crystal; space group; system; method; remark; volume [Å^3/atom]; measured
rhombohedral Ti2Nb5; R-3m, #166; -; HSE06; -; 17.6; -
orthorhombic Fe2InB2; Cmmm, #65; -; PBEsol; -; 10.1; -
monoclinic Mg2Ge2PBi3; C2, #5; -; SOGGA; -; 29.8; -
monoclinic Li2MgSnSe4; P2/m, #10; -; mBEEF; -; 20.8; -
fcc Pb; -; -; PET-OMAD-S (machine-learned potential); -; 30.1; volume 30.32 Å³/atom (diffraction)
AgHg2InTe2Se2; Fmm2; -; LC-ωPBE; -; 30.1; -
orthorhombic ReRh2; Cmcm, #63; -1% biaxial strain in the (010) plane; r2SCAN+SOC; -; 13.7; -
tetragonal Zr2PdIrCu2In2; P-4m2, #115; -; HSE06; -; 17.1; -
trigonal InAl3As4; P3m1, #156; -; r2SCAN; -; 24.2; -
orthorhombic InAl5PAs5; Pmm2, #25; at 8 GPa; PBEsol; -; 21.2; -
rhombohedral Ba2Zn3; R-3m, #166; -; MACE-MPA-0 (machine-learned potential); -; 34.3; -
rhombohedral NaLaS2; R-3m, #166; -; HSE06; -; 25.6; -
Y2InSi; Amm2; -; r2SCAN; -; 25.0; -
cubic TiCoCuSn; F-43m, #216; -; PBEsol; -; 14.0; -
CdGa2SnO6; P-3m1; -; rVV10; -; 12.7; -
InSb; -; -2% uniaxial strain along [110]; HISS; -; 34.0; unstrained InSb (F-43m): volume 33.98 Å³/atom (diffraction)
tetragonal Nb5Mo3; P4/mmm, #123; -1% biaxial strain in the (100) plane; PBEsol; -; 16.4; -
trigonal BaVZnF6; P312, #149; -; LDA; -; 15.0; -
HgCdC4N4S4; I-4; -; vdW-DF3-opt1; -; 18.7; -
Tl2HgSiSe4; I-42m; -1.5% biaxial strain in the (100) plane; PET-OMat-S (machine-learned potential); -; 28.3; -
tetragonal Hf2TaNbGe2; P-4m2, #115; -; HSE06; -; 18.2; -
triclinic Y2AlInI8; P-1, #2; -; r2SCAN+rVV10; -; 41.4; -
hexagonal MoSe2; P-6m2, #187; -; rVV10; -; 23.1; -
monoclinic In3Al2SbTe6; C2/m, #12; -; r2SCAN; -; 29.9; -
tetragonal RhPt; P4/mmm, #123; -; PET-OMAD-S (machine-learned potential); -; 14.2; -
tetragonal BaSrW2O8; I-4, #82; -; r2SCAN+rVV10; -; 15.5; -
trigonal SrWF6; P312, #149; -; LDA; -; 15.4; -
CsK4CuO2Se; P4/mmm; -1.5% uniaxial strain along [001]; r2SCAN+D3(BJ)-ATM; -; 28.4; -
ZnTe; -; +2.4% uniaxial strain along [001]; PBEsol+D3(BJ); -; 27.1; unstrained ZnTe (F-43m): volume 28.22 Å³/atom (diffraction)
rhombohedral ZrTi3S8; R-3m, #166; at 1.5 GPa; GFN1-xTB (tight binding); -; 18.8; -
tetragonal Si5C; I-4m2, #119; at 5 GPa; mBEEF; -; 15.7; -
tetragonal Mg3Y2Mn; P4/mmm, #123; -; r2SCAN; doubtful: it relaxed to a cell whose proportions differ from the given one's by over 8%; 24.7; -